We ran DFT-r2SCAN on MnZn<sub>3</sub> (space group Pnma) and found that its bulk modulus is 90 GPa.
We ran DFT-r2SCAN on Ba<sub>3</sub>PbNiCrRe<sub>2</sub>O<sub>12</sub> (space group R3m) and found that its bulk modulus is 160 GPa.
We ran DFT-r2SCAN on Mo2S (space group P4/nmm) and found that its bulk modulus is 73 GPa.
When NbO2 (tetragonal, I41/a) is measured, the bulk modulus is 235.42 GPa (296 K, adiabatic, Hill average from single-crystal constants, ultrasonic pulse). We ran DFT-r2SCAN on niobium dioxide (space group I4<sub>1</sub>/amd) and found that its bulk modulus is 201 GPa.
We ran r²SCAN+U on Cs<sub>4</sub>AgNi<sub>2</sub>AuO<sub>8</sub> (space group Cm) and found that its bulk modulus is 32 GPa.
We ran r²SCAN+rVV10 on Bi₂Zn₂K (space group I4/mmm) and found that its bulk modulus is 28 GPa.
When Na<sub>3</sub>Mg<sub>6</sub>Al(PO<sub>4</sub>)<sub>6</sub> (space group R-3c) is calculated with DFT-r2SCAN, the bulk modulus is 112 GPa.
When Nb4Mo2C5 (space group C2/m) is calculated with DFT-r2SCAN, the bulk modulus is 244 GPa.
We ran DFT-r2SCAN on TiTa<sub>5</sub>B<sub>12</sub> (space group R-3m) and found that its bulk modulus is 309 GPa.
We ran DFT-r2SCAN on Zn2InGaAs2S2 (space group Pm) and found that its bulk modulus is 68 GPa.
When LiCu<sub>6</sub>In<sub>3</sub>Hf<sub>2</sub>O<sub>12</sub> (space group P-31m) is calculated with DFT-r2SCAN, the bulk modulus is 121 GPa.
When Ti4AlSiN2 (space group Pmma) is calculated with DFT-r2SCAN, the bulk modulus is 181 GPa.
We ran r²SCAN+U on KFePtO<sub>4</sub> (space group P2<sub>1</sub>/m) and found that its bulk modulus is 77 GPa.
We ran r²SCAN+rVV10 on Al<sub>2</sub>V<sub>2</sub>S<sub>5</sub> (space group R3m) and found that its bulk modulus is 47 GPa.
We ran r²SCAN+rVV10 on CdTe<sub>2</sub> (space group Pbca) and found that its bulk modulus is 44 GPa.
When HfTi<sub>2</sub>VCN<sub>3</sub> (space group P4/mmm) is calculated with DFT-r2SCAN, the bulk modulus is 262 GPa.
In the lab, Nb3Te4 (P63/m) shows a bulk modulus of 70 GPa (synchrotron powder X-ray diffraction in a diamond anvil cell). When Nb<sub>3</sub>Te<sub>4</sub> (space group P6<sub>3</sub>/m) is calculated with r²SCAN+rVV10, the bulk modulus is 66 GPa.
We ran DFT-r2SCAN on In<sub>4</sub>Al<sub>3</sub>P<sub>7</sub> (space group I-4m2) and found that its bulk modulus is 77 GPa.
When Na<sub>2</sub>GeBrCl<sub>3</sub> (space group Cm) is calculated with r²SCAN+rVV10, the bulk modulus is 19 GPa.
When La<sub>7</sub>Po<sub>8</sub> (space group Fm-3m) is calculated with r²SCAN+rVV10, the bulk modulus is 46 GPa.
When ScZr<sub>2</sub>B<sub>2</sub>N<sub>2</sub> (space group R-3m) is calculated with DFT-r2SCAN, the bulk modulus is 240 GPa.
We ran r²SCAN+D4 on MoO(SO4) (space group P4/n) and found that its bulk modulus is 98 GPa.
When BeIrSbS2 (space group Pca21) is calculated with r²SCAN+rVV10, the bulk modulus is 130 GPa.
We ran r²SCAN+rVV10 on Li<sub>2</sub>In<sub>4</sub>AlAs<sub>3</sub>Se<sub>4</sub> (space group Cmc2<sub>1</sub>) and found that its bulk modulus is 45 GPa.